* Y4P2Te3 (space group P-6m2): r2SCAN volume per atom 30.9 Å3/atom
* In2Ga2SSe3 (space group P3m1), +1.5% biaxial strain in the (0001) plane: PET-OMat-S+D3(BJ) (machine-learned potential) volume per atom 26.8 Å3/atom
* rutile GeO2 (space group P42/mnm), -1.5% biaxial strain in the (001) plane: r2SCAN volume per atom 9.2 Å3/atom [measured: unstrained GeO2 (P42/mnm): volume 9.20 Å³/atom (diffraction)]
* rock-salt aluminum antimonide: PBEsol volume per atom 23.2 Å3/atom [measured: AlSb (F-43m): volume 28.86 Å³/atom (diffraction)]
* In2Ga3Sb5 (space group C2): r²SCAN+SOC volume per atom 31.3 Å3/atom
* magnesium silicon phosphide (space group Pna2_1): PET-OMAD-S (machine-learned potential) volume per atom 20.9 Å3/atom [measured: MgSiP2 (I-42d): volume 20.65 Å³/atom (diffraction)]
* θ-TaN (space group P-6m2): TPSS volume per atom 10.9 Å3/atom [measured: volume 10.78 Å³/atom (diffraction)]
* CaF2-type cobalt disilicide, -3% uniaxial strain along [111]: GFN1-xTB (tight binding) volume per atom 13.6 Å3/atom [measured: unstrained CoSi2 (Fm-3m): volume 12.87 Å³/atom (diffraction)]
* BiScSeTe2 (space group R3m): LDA volume per atom 28.0 Å3/atom
* ZnSnAsSb (space group R3m), +2% uniaxial strain along [1-100]: PET-OMAD-S (machine-learned potential) volume per atom 28.0 Å3/atom
* Ga4Sb3P (space group P-43m): PBEsol volume per atom 26.3 Å3/atom
* RhAuRuAl (space group Pmmm), at 9 GPa: MACE-MPA-0 (machine-learned potential) volume per atom 14.4 Å3/atom